{"formula": "Hf3GeO8", "sg": "#121", "xc": "DFT (r2SCAN)", "high-frequency dielectric constant ε∞": 4.52, "lowest optical phonon frequency ω_opt(Γ) [cm-1]": 89, "max. Gamma-point phonon frequency (incl. LO/TO splitting) [cm-1]": 795, "mean wavenumber of the polar vibrational modes [cm-1]": 168}
{"formula": "Lu4HfMo3O14", "sg": "R-3", "xc": "r²SCAN+U", "remark": "the magnetic order is undecided", "maximum on-site magnetic moment [μ_B]": 1.12, "magnetization [T]": 0.26, "energy of the lowest non-ferromagnetic order relative to the ferromagnetic state [meV per magnetic atom]": 0.0}
{"formula": "CdSn3GeTe3Se2", "sg": "#156", "xc": "r²SCANh", "calculated E_gap [eV]": 1.0}
{"formula": "AlN", "sg": "#136", "case": "temperature: 300, grain: 20", "xc": "Boltzmann equation in r²SCAN", "BTE-calculated mean phonon thermal conductivity κph at room temperature using the r²SCAN functional [W/m-K]": 251.21, "smallest principal value of the lattice thermal conductivity tensor at room temperature from the Boltzmann transport equation with r²SCAN [W/m-K]": 216.47, "max-to-min anisotropy ratio of the phonon thermal conductivity at room temperature from r²SCAN BTE calculations": 1.48, "mean relative phonon linewidth at room temperature (BTE, r2SCAN) [%]": 0.23, "off-diagonal fraction κOD/κL at room temperature (BTE, r2SCAN) [%]": 0.13, "isotropically averaged lattice contribution to the thermal conductivity for a crystallite size of 20 nm at room temperature (DFT, r2SCAN) [W/m-K]": 28.7, "expt.": "AlN (P63mc): thermal conductivity 285 W/(m K) (295 K)"}
{"formula": "Co2Pt3", "sg": "I4/mmm", "xc": "DFT (r2SCAN)", "E_f [eV per atom]": -0.1}
{"formula": "Cu3Zn2S5", "sg": "#160", "xc": "DFT (r2SCAN)", "cell volume per atom [Å³ per atom]": 18}
{"formula": "ZnAl2GeSb4", "sg": "I-42m", "xc": "hybrid DFT (HSE06)", "calculated direct band gap [eV]": 1.08}
{"formula": "V2SiAs", "sg": "#187", "xc": "DFT (r2SCAN)", "cell volume per atom [Å³ per atom]": 15}
{"formula": "TiNb4V3O10", "sg": "#15", "xc": "r²SCAN+U", "bulk modulus B [GPa]": 189}
{"formula": "Ta3O6(BO3)", "sg": "#74", "xc": "hybrid DFT (HSE06)", "cell volume per atom [Å³ per atom]": 14}
{"formula": "Sc2(CHN2)(CH2O2N)(OH)2F2", "sg": "P1", "xc": "hybrid DFT (HSE06)", "cell volume per atom [Å³ per atom]": 11}
{"formula": "PtTiO4", "sg": "I41md", "case": "temperature: 300, mass of: Ti, mass: 195.1", "xc": "Boltzmann equation in r²SCAN+U, with Ti's mass set to 195.1", "directionally averaged κL at room temperature from the r2SCAN+U phonon BTE with one element's mass altered [W/m-K]": 11.93, "lattice thermal conductivity along the most conductive direction at room temperature from the Boltzmann transport equation (r2SCAN+U, atomic mass of one element changed) [W/m-K]": 13.77, "lattice thermal conductivity along the least conductive direction at room temperature (BTE, r2SCAN+U, atomic mass of one element modified) [W/m-K]": 11.01, "r²SCAN+U Boltzmann-transport phonon thermal conductivity anisotropy factor (maximum/minimum) at room temperature with one element's atomic mass altered": 1.25, "r2SCAN+U BTE mean phonon thermal conductivity κph at room temperature with no isotope disorder and the mass of one element substituted [W/m-K]": 12.13, "mean relative phonon linewidth at room temperature (BTE, r2SCAN+U, one element's mass changed) [%]": 1.15}
{"formula": "TaIrSn", "sg": "#216", "case": "(100) surface plane", "xc": "r²SCAN+rVV10", "surface energy γ [J m-2]": 2.8}
{"formula": "FeIr7", "sg": "#225", "xc": "DFT (r2SCAN)", "density [g/cm³]": 20.66, "energy relative to the most stable decomposition products [meV atom⁻¹]": -22, "total DOS at the Fermi energy [per eV per atom]": 0.74}
{"formula": "La3Bi", "sg": "Pm-3m", "xc": "DFT (r2SCAN)", "E_f [eV per atom]": -0.6}
{"formula": "Tl5SrTiVS8", "sg": "#3", "xc": "r²SCAN+rVV10", "dn_avg/dP [10⁻³ per GPa]": 55.34, "maximum acousto-optic figure of merit M2 for longitudinal waves [10⁻¹⁵ s³/kg]": 210.59, "max. Brillouin FOM (n⁷p²/ρv) [10⁻⁹ m² s/kg]": 4250}